First-principles data

Compound; Space group; System; Theory; Result; measured
Ag₂YLiP₂; P3̄m1; -; HSE06 hybrid DFT; calculated VBM–CBM gap 0.49 eV; -
ZnNaP; P6₃/mmc; -; GGA-PBEsol; electron effective mass m* 0.13 m₀; -
rock-salt indium monotelluride; -; under uniaxial strain of -2% in the [111] direction; HSE06 hybrid DFT; calculated VBM–CBM gap 0.00 eV; unstrained InTe (I4/mcm): band gap = 0.22 eV (polycrystal, optical absorption)
AgCuSc; I4mm; -; GGA-PBEsol; E_f -0.27 eV atom⁻¹; -
NiPdGe; P4/nmm; under uniaxial strain of -0.5% in the [001] direction; r2SCAN meta-GGA; "density of electronic states g(E) within roughly 0.2 eV on either side of the Fermi level 0.160 states/eV per atom; isotropically averaged Drude plasma energy 3.458 eV; ab-plane unscreened plasma frequency 3.505 eV; Drude plasma energy ħω_p along the c axis 3.362 eV; direction-averaged ρλ 26.89 10⁻¹⁶ Ω m²; ab-plane ρ × λ 25.68 10⁻¹⁶ Ω m²"; -
ordered Mg₀.₂Cd₀.₈O; I4/m; -2% biaxial strain parallel to (100); GGA-PBEsol; lowest optical-branch frequency at the BZ center (negative for an imaginary mode) 99.13 cm^-1; -
CoTaSi; F4̄3m; -; r2SCAN meta-GGA; volume 14.6 Å³ per atom; -
KIO3; P63; -; GGA-PBEsol; calculated smallest direct gap 4.470 eV; KIO3 (P1): optical gap = 4.02 eV (single crystal, 298 K, optical absorption edge)
L12 Rh₃Ta; Pm3̄m; -; rVV10; volume 15.1 Å³ per atom; volume = 14.38 Å³/atom (diffraction)
ScVSi; P4/nmm; -; HSE06 hybrid DFT; volume 16.4 Å³ per atom; -
SnZnPAs; R3m; -; GGA-PBEsol; volume 23.6 Å³ per atom; -
Bi₂Sc₄AsTe; Cmmm; -; HSE06 hybrid DFT; "density of electronic states g(E) within roughly 0.4 eV on either side of the Fermi level 0.314 states/eV per atom; arithmetic mean of the Voigt and Reuss shear moduli 43.48 GPa; Young's modulus (Voigt–Reuss–Hill average) 108.6 GPa; max. Γ phonon freq. (computed cell) 259.7 cm^-1; alloy formation enthalpy from the Cmmm parent compounds Sc₄Bi₃Te and Sc₄As₃Te 14.63 meV atom⁻¹; polycrystalline Poisson's ratio ν (Hill average) 0.249"; -